Calculated properties

PBEsol gives AgCd5 (I4/mcm) a lattice constant a of 6.852 Å, a lattice parameter c of 10.86 Å, a calculated density of 8.730 g cm⁻³ and an average distance from each atom to its closest neighbor of 2.823 Å.

PBEsol gives L12-ordered Au3Cu (biaxial ε_∥ = -2%, (110) plane) an E(ε) − E(0) of 6.711 meV/atom and an average in-plane stress (tensile positive) of -3.469 GPa.

PBEsol+DMFT gives L12 CoNi3 (Pm-3m) a maximum dynamically screened moment of a d shell in the paramagnetic state of 1.424 Bohr magnetons, a largest instantaneous d-electron local moment of 1.799 Bohr magnetons and a m*/m_band of 3.212.

PBEsol gives Ti8SiC3 (R-3m) (biaxial ε_∥ = -1.2%, (10-10) plane) a N(E) within ~0.4 eV of E_F of 0.689 states/eV per atom, an E(ε) − E(0) of 3.069 meV/atom and an average in-plane stress (tensile positive) of -2.604 GPa.

mBJ gives ScAgSe2 (P-3m1) (+2.25% biaxial strain in the (10-10) plane, other dimensions held) a hole effective mass (harmonic mean over directions) of 0.394 m0.

HSE06 predicts that gamma-nickel orthosilicate (external pressure of 5 GPa) has a V/N of 9.1 Å³/atom. In the lab, Ni2SiO4 (Fd-3m) at ambient pressure shows a volume of 9.30 Å³/atom (296 K, diffraction).

HSE06 gives TaSiSe2 (P63/mmc) a lowest q = 0 optical phonon frequency ν_opt (minus sign if imaginary) of 19.00 cm-1.

r2SCAN predicts that YNi2P2 (Fddd) (using the YNi2B2 cell parameters) has an average distance from each atom to its closest neighbor of 2.117 Å and an avg. NN distance at the P site (4 neighbors) of 2.031 Å.